First-principles data

- monoclinic Ga2AlN3 (C2/c, no. 15): DFT (PBEsol) mass density 6.375 g/cm³, avg. NN distance rNN 2.060 Å, length of lattice vector a 5.108 Å, lattice constant b 8.837 Å, c-axis lattice parameter 5.107 Å, angle β between the conventional lattice vectors a and c 109.6 deg
- monoclinic Na2TaNbO6 (C2, no. 5): r2SCAN meta-GGA mass density 5.136 g/cm³, avg. NN distance rNN 2.037 Å, length of lattice vector a 5.163 Å, lattice constant b 9.658 Å, c-axis lattice parameter 5.514 Å, angle β between the conventional lattice vectors a and c 102.0 deg
- rhombohedral Sn6GeC9 (R3m, no. 160): DFT (PBE) mass density 6.071 g/cm³, avg. NN distance rNN 1.882 Å, length of lattice vector a 3.306 Å, c-axis lattice parameter 77.40 Å, C-site bond length averaged over the 4 nearest neighbours 1.937 Å
- orthorhombic HfPtAl2 (Pmc2_1, no. 26): DFT (PBEsol) mass density 10.73 g/cm³, avg. NN distance rNN 2.702 Å, length of lattice vector a 4.461 Å, lattice constant b 5.875 Å, c-axis lattice parameter 5.050 Å, Hf-site bond length averaged over the 12 nearest neighbours 2.897 Å
- BaSi6N8 (Imm2): DFT (PBEsol) mass density 3.850 g/cm³, avg. NN distance rNN 1.790 Å, length of lattice vector a 7.943 Å, lattice constant b 9.373 Å, c-axis lattice parameter 4.841 Å, Ba-site bond length averaged over the 2 nearest neighbours 2.786 Å; vs measured: a = 7.932, b = 9.344, c = 4.836 Å (powder X-ray diffraction, on the paper's own axes)
- Ag (Fm-3m): DFT-LDA mass density 11.18 g/cm³, avg. NN distance rNN 2.829 Å, length of lattice vector a 4.001 Å, Ag-site bond length averaged over the 12 nearest neighbours 2.829 Å; vs measured: density 10.5 g/cm³ (bulk), a = 4.08 Å (photographic X-ray diffraction)
- La2FeVS6 (Fm-3m): DFT (PBEsol) mass density 5.121 g/cm³, avg. NN distance rNN 2.441 Å, length of lattice vector a 9.079 Å, V-site bond length averaged over the 6 nearest neighbours 2.299 Å
- orthorhombic PbSiCSn (Pmm2, no. 25): DFT (PBE) mass density 6.419 g/cm³, avg. NN distance rNN 2.218 Å, length of lattice vector a 3.127 Å, lattice constant b 3.464 Å, c-axis lattice parameter 8.740 Å, Pb-site bond length averaged over the 2 nearest neighbours 2.905 Å
- NbW2MoS8 (P3m1): PBE+D3(BJ) mass density 6.386 g/cm³, avg. NN distance rNN 2.419 Å, length of lattice vector a 3.187 Å, c-axis lattice parameter 24.03 Å, Nb-site bond length averaged over the 6 nearest neighbours 2.441 Å
- NbSi3C4 (P3m1): r2SCAN meta-GGA mass density 4.142 g/cm³, avg. NN distance rNN 1.926 Å, length of lattice vector a 3.139 Å, c-axis lattice parameter 21.16 Å, Nb-site bond length averaged over the 4 nearest neighbours 2.067 Å
- wurtzite AlP (P6_3mc, no. 186): DFT-LDA mass density 2.387 g/cm³, avg. NN distance rNN 2.354 Å, length of lattice vector a 3.841 Å, c-axis lattice parameter 6.310 Å, Al-site bond length averaged over the 4 nearest neighbours 2.357 Å; vs measured: AlP (cubic, F-43m): density 2.4 g/cm³ (300 K)
- monoclinic Ni3Sn3Bi (Cm, no. 8): DFT (PBE) mass density 9.173 g/cm³, avg. NN distance rNN 2.635 Å, length of lattice vector a 12.52 Å, lattice constant b 4.139 Å, c-axis lattice parameter 5.343 Å, angle β between the conventional lattice vectors a and c 104.2 deg
- orthorhombic GeAs2S2Te2 (Imm2, no. 44): r2SCAN meta-GGA mass density 5.082 g/cm³, avg. NN distance rNN 2.423 Å, length of lattice vector a 5.427 Å, lattice constant b 5.728 Å, c-axis lattice parameter 11.39 Å, As-site bond length averaged over the 6 nearest neighbours 2.822 Å
- ZrTaC2 (P3m1): DFT (PBEsol) mass density 10.44 g/cm³, avg. NN distance rNN 2.258 Å, length of lattice vector a 3.214 Å, c-axis lattice parameter 15.80 Å
- rhombohedral MgGePBi (R3m, no. 160): DFT (PBE) mass density 5.278 g/cm³, avg. NN distance rNN 2.613 Å, length of lattice vector a 3.602 Å, c-axis lattice parameter 28.29 Å, Bi-site bond length averaged over the 4 nearest neighbours 3.220 Å
- InGaN2 (P3m1), P3m1 order with 12% unlike pairs: DFT (PBEsol) mass density 6.584 g/cm³, avg. NN distance rNN 2.018 Å, length of lattice vector a 3.353 Å, c-axis lattice parameter 22.02 Å
- rhombohedral SnSi3O8 (R3m, no. 160): DFT (PBEsol) mass density 2.349 g/cm³, avg. NN distance rNN 1.632 Å, length of lattice vector a 5.434 Å, c-axis lattice parameter 27.46 Å, Sn-site bond length averaged over the 4 nearest neighbours 1.881 Å
- trigonal Ge2SbGaS5 (P3m1, no. 156): rev-vdW-DF2 mass density 4.421 g/cm³, avg. NN distance rNN 2.607 Å, length of lattice vector a 3.767 Å, c-axis lattice parameter 15.19 Å, mean radius of the first coordination shell around the sulfur site 2.675 Å
- trigonal Ga2SeS (P3m1, no. 156), P3m1 configuration, 17% heteroatomic pairs: PBE+D3(BJ) mass density 4.506 g/cm³, avg. NN distance rNN 2.417 Å, length of lattice vector a 3.694 Å, c-axis lattice parameter 31.24 Å
- monoclinic CuFeTa2O7 (C2, no. 5): DFT (PBEsol) mass density 6.990 g/cm³, avg. NN distance rNN 1.890 Å, lattice constant b 8.358 Å, c-axis lattice parameter 5.304 Å, angle β between the conventional lattice vectors a and c 102.5 deg, Ta-site bond length averaged over the 4 nearest neighbours 1.895 Å
- hexagonal Ni2AsBr (P-6m2, no. 187): DFT (PBEsol) mass density 7.172 g/cm³, avg. NN distance rNN 2.447 Å, length of lattice vector a 3.548 Å, c-axis lattice parameter 5.783 Å, As-site bond length averaged over the 6 nearest neighbours 2.380 Å
- orthorhombic TaW3O8 (Pmmm, no. 47): DFT (PBE) mass density 10.36 g/cm³, avg. NN distance rNN 2.000 Å, length of lattice vector a 2.751 Å, lattice constant b 7.073 Å, c-axis lattice parameter 7.088 Å, W-site bond length averaged over the 6 nearest neighbours 2.040 Å
- cubic Li2GaAlGe2 (F-43m, no. 216): DFT (PBE) mass density 3.855 g/cm³, avg. NN distance rNN 2.608 Å, length of lattice vector a 12.08 Å
- hexagonal NiBN2 (P-6m2, no. 187): rev-vdW-DF2 mass density 3.594 g/cm³, avg. NN distance rNN 1.639 Å, length of lattice vector a 2.838 Å, c-axis lattice parameter 6.459 Å, Ni-site bond length averaged over the 3 nearest neighbours 1.639 Å